Simulation summary

With DFT (PBEsol), we obtain for TiMoN2 (#187) (-3% biaxial strain parallel to (10-10)) an electronic density of states near the Fermi level (within about 0.2 eV) of 0.381 states/eV per atom, an average band velocity magnitude at EF of 2.359 10⁵ m/s, a strain energy of 43.88 meV per atom and an average in-plane stress (σxx + σyy)/2 (tensile > 0) of -24.49 GPa.
With r2SCAN+rVV10, we obtain for Sr2PtO2S2 (Imm2) (remark: doubtful) an electronic density of states near the Fermi level (within about 0.2 eV) of 0.086 states/eV per atom.
Calculations on Ta2Mo3C5 (#187) with DFT (PBE) yield an electronic density of states near the Fermi level (within about 0.2 eV) of 0.419 states/eV per atom.
With PBE+D3(BJ), we obtain for ZnCdAl (#99) (-3% uniaxial deformation along [110], cell otherwise fixed) an electronic density of states near the Fermi level (within about 0.2 eV) of 0.274 states/eV per atom, an average band velocity magnitude at EF of 10.32 10⁵ m/s, a strain energy of 6.323 meV per atom and a uniaxial stress (+ tensile, − compressive) of -3.878 GPa.
Calculations on HfNbPtSe6 (#156) with DFT (PBE) yield an electronic density of states near the Fermi level (within about 0.2 eV) of 0.331 states/eV per atom.
Calculations on vanadium pentoxide (V2O5) (#139) (under an applied pressure of 5 GPa) with MS2 yield an electronic density of states near the Fermi level (within about 0.2 eV) of 0.243 states/eV per atom.
Calculations on tetragonal WSi2 (I4/mmm) with PBE+rVV10L yield an electronic density of states near the Fermi level (within about 0.2 eV) of 0.082 states/eV per atom.
Calculations on WMoC (#156) (-3% [1-100] uniaxial strain) with DFT-LDA yield an electronic density of states near the Fermi level (within about 0.2 eV) of 0.480 states/eV per atom and an average band velocity magnitude at EF of 6.558 10⁵ m/s.
Calculations on Pd3Ag3Sn2 (Pmm2) (-2.4% biaxial strain in the (100) plane, other dimensions held) with DFT (r2SCAN) yield an electronic density of states near the Fermi level (within about 0.2 eV) of 0.355 states/eV per atom, a strain energy of 17.76 meV per atom and an average in-plane stress (σxx + σyy)/2 (tensile > 0) of -7.534 GPa.
Calculations on SnOS (P3m1) (on the lattice of PtOS) with vdW-DF (remark: doubtful) yield an electronic density of states near the Fermi level (within about 0.2 eV) of 0.015 states/eV per atom.
Calculations on hexagonal close-packed nickel (under an applied pressure of 4.5 GPa) with DFT (PBEsol) yield an electronic density of states near the Fermi level (within about 0.2 eV) of 1.959 states/eV per atom, a spin polarization around the Fermi energy of -83.02 % and a max. atomic spin moment ms of 0.635 μB. Measurements on Ni (Fm-3m) at ambient pressure find an ordered moment of 0.62 μB (for Ni, neutron scattering).
With WC, we obtain for SrCo2ZrO6 (#123) (under an applied pressure of 12 GPa) (remark: doubtful) an electronic density of states near the Fermi level (within about 0.2 eV) of 0.332 states/eV per atom.
Calculations on FeCo (#166) with TPSS yield an electronic density of states near the Fermi level (within about 0.2 eV) of 0.962 states/eV per atom, an average band velocity magnitude at EF of 3.115 10⁵ m/s, a spin polarization around the Fermi energy of -51.07 % and a max. atomic spin moment ms of 2.446 μB. Experimentally, Fe0.5Co0.5 (B2, Pm-3m) has an ordered moment of 3 μB (for Fe, ordered alloy, approximate value, polarised neutron diffraction).
With DFT (PBE), we obtain for Ag2CoSnS4 (#121) an electronic density of states near the Fermi level (within about 0.2 eV) of 0.349 states/eV per atom, a spin polarization around the Fermi energy of -59.29 % and a max. atomic spin moment ms of 2.041 μB.
With DFT (r2SCAN), we obtain for Ti2NbVSi4 (#47) an electronic density of states near the Fermi level (within about 0.2 eV) of 0.501 states/eV per atom.
Calculations on BaScInSi2 (#65) (-2.4% biaxial strain parallel to (001)) with DFT (PBE) yield an electronic density of states near the Fermi level (within about 0.2 eV) of 0.569 states/eV per atom and an average in-plane stress (σxx + σyy)/2 (tensile > 0) of -1.423 GPa.